DFT results

With PBEsol, we obtain for Ti2RuFeO6 (R3) (at 4.5 GPa) a volumetric change of -1.712 %.
With PBE, we obtain for ordered Sn0.25Si0.75 (R3m, #160) a minimum optical phonon frequency ω_min at the Γ point (imaginary modes negative) of 77.25 cm^-1.
With PBE, we obtain for ordered Ga1.5Al0.5O3 (R3, #146) (+1.5% biaxial strain parallel to (0001)) an average volume per atom of 10 Å^3/atom.
With MACE-MPA-0 (machine-learned potential), we obtain for Tl3SbTe3 (R3m) (remark: doubtful: it relaxed to a cell whose proportions differ from the given one's by over 8%) an elastic stiffness constant C44 of 4.90 GPa, a Poisson's ratio νH in the Hill approximation of 0.340, an aggregate compressional wave velocity VP of 1.683 km/s, a S-wave velocity of the polycrystalline material of 0.828 km/s and a Debye temperature from elastic constants of 81.96 K.
Calculations on β-mercuric sulfide (F-43m, #216) with PBE yield an average volume per atom of 27 Å^3/atom. Measurements on it find a volume of 25.05 Å³/atom (diffraction).
With rev-vdW-DF2, we obtain for ZrSn2S3Se3 (P3m1) a calculated direct gap Eg,dir of 0.790 eV.
Calculations on TaVO5 (P21/m) (+2.4% shear strain between [100] and [010]) with PBE+D3(BJ) (remark: doubtful: the cell may not be fully relaxed) yield a hole effective mass (harmonic mean over directions) of 2.618 m_0, a strain energy per atom of 1.388 meV atom⁻¹ and a shear stress component of 1.531 GPa.
With PBEsol, we obtain for As2 Co1 Mn1 Sb2 (Pm, #6) (at 12 gigapascals) a magnetization M of 0.1 μB/atom.
Calculations on Au1 Cs3 Se1 (P6_3/mmc, #194) with PET-OMAD-S (machine-learned potential) yield a minimum optical phonon frequency ω_min at the Γ point (imaginary modes negative) of -25.86 cm^-1.
Calculations on monoclinic KO3Cl with PBEsol yield a minimum optical phonon frequency ω_min at the Γ point (imaginary modes negative) of 52.80 cm^-1, an average electronic part of the relative permittivity of 2.314 and a directionally averaged long-wavelength refractive index of 1.521. Measurements on KO3Cl (P21/m) find a refractive index of 1.409 (monoclinic, at 589 nm, lower of two listed indices).
With SCAN, we obtain for GaNbO2Se2 (Cmmm) (remark: doubtful) a mean density of states in a window of roughly ±0.2 eV centred on EF of 0.075 states/eV per atom.
Calculations on Bi1 Sb1 Se2 Te1 (R3m, #160) with PBE+D3(BJ) (remark: without LO-TO splitting) yield a top zone-centre optical mode of 181 cm^-1. In the lab, Bi1 Sb1 Se2 Te1 (R3m) shows a highest zone-centre phonon of 186.6 cm⁻¹ (5 K, polarised Raman scattering).
With PBEsol, we obtain for ordered Ge0.125Si0.875C (P3m1, #156) a hole effective mass (harmonic mean over directions) of 0.629 m_0.
Calculations on ordered Sc0.75Ga0.25N (Cmmm, #65) with MACE-MPA-0+D3(BJ) (machine-learned potential) yield a bulk modulus of 219 GPa.
With PBEsol, we obtain for ordered Sn1.5Ge0.5C (I-4m2, #119) (+2% uniaxial deformation along [110]) a unit-cell parameter a of 3.824 Å, a cell length c of 16.11 Å, a density of 6.386 g cm⁻³, an average distance from each atom to its closest neighbor of 2.292 Å, a shortest bond length from C to its first coordination sphere of 2.233 Å and a maximum distance from C to its first-shell neighbors of 2.256 Å.
Calculations on ordered Ga0.5Al0.5Sb (P-4m2, #115) (+2% uniaxial deformation along [110]) with LDA yield a minimum optical phonon frequency ω_min at the Γ point (imaginary modes negative) of 58.08 cm^-1.
Calculations on α-quartz silicon dioxide ((0001)-plane biaxial strain: +2.4%, cell clamped out of plane) with PBEsol yield an effective mass of electrons of 0.51 m_0. As measured, SiO2 (amorphous) has an electron mass of 0.5 m_e (film, tunnelling effective mass, thermally grown thin oxide, Fowler-Nordheim tunnelling).
With PBEsol+D3(BJ), we obtain for beta-gallium(II) sulfide (P6_3/mmc, #194) ((0001)-plane biaxial strain: +3%, cell clamped out of plane) a minimum optical phonon frequency ω_min at the Γ point (imaginary modes negative) of 24.83 cm^-1.
Calculations on Al2 Ba1 O6 Sn1 (P4/mmm, #123) with LDA yield a mean density of states in a window of roughly ±0.2 eV centred on EF of 0.242 states/eV per atom.
Calculations on Y2PdInPb4 (P4/mmm) with PBEsol yield a formation energy of -0.4 eV per atom.
Calculations on 3R-MoSSe (at 2 gigapascals) with PBE+D3(BJ) yield an average volume per atom of 18 Å^3/atom.
With PBEsol, we obtain for Al2 As2 Ga1 P1 (Cm, #8) (-0.75% biaxial strain parallel to (001)) an average volume per atom of 22 Å^3/atom.
Calculations on Ge2 Hf1 Si2 Ti3 (Pm, #6) (at 3 gigapascals) with LDA yield an average volume per atom of 15 Å^3/atom.
Calculations on Fe1 O2 Sr1 (P4/mmm, #123) (magnetic ordering: ferromagnetic) with PBE yield a mean density of states in a window of roughly ±0.4 eV centred on EF of 0.461 states/eV per atom, a spin polarization near the Fermi level of -66.53 % and a largest local spin magnetic moment μ_spin of 2.727 μ_B. Measurements on Fe1 O2 Sr1 (P4/mmm) find an ordered moment of 3.6 μB (for Fe, at 10 K, by neutron diffraction, on a powder).
Calculations on GeHfO4 (Cmmm) with r2SCAN yield an effective mass of electrons of 0.36 m_0.
Calculations on WMoS4 (C2/m) (at 6 GPa) with HSEsol yield a calculated direct gap Eg,dir of 1.983 eV. In the lab, WMoS4 (alloy, P63/mmc) at ambient pressure shows a smallest direct gap of 1.85 eV (photoluminescence).
Calculations on Al1 In1 O3 (Cm, #8) with PBEsol yield an average volume per atom of 11 Å^3/atom.
With LDA, we obtain for Bi1 Cl2 Cu1 S1 (Cmcm, #63) (+2% uniaxial deformation along [100], cell otherwise fixed) (remark: doubtful) a hole effective mass (harmonic mean over directions) of 1.040 m_0.
Calculations on Ge2 Si1 (Imm2, #44) (at 2 gigapascals) with PET-MAD-S 1.6 (machine-learned potential) yield an average volume per atom of 21 Å^3/atom.
With PBEsol, we obtain for lead metasilicate (Pm-3m, #221) a Poisson's ratio νH in the Hill approximation of 0.253, an aggregate compressional wave velocity VP of 6.534 km/s, a S-wave velocity of the polycrystalline material of 3.760 km/s and a Debye temperature from elastic constants of 572.5 K.
With PET-MAD-S 1.6 (machine-learned potential), we obtain for Mg3Zn5O8 (Pm) (+2% biaxial strain in the (001) plane) an average volume per atom of 12 Å^3/atom.
Calculations on rock-salt ScBi (Fm-3m) with PBEsol yield a formation energy of -0.7 eV per atom.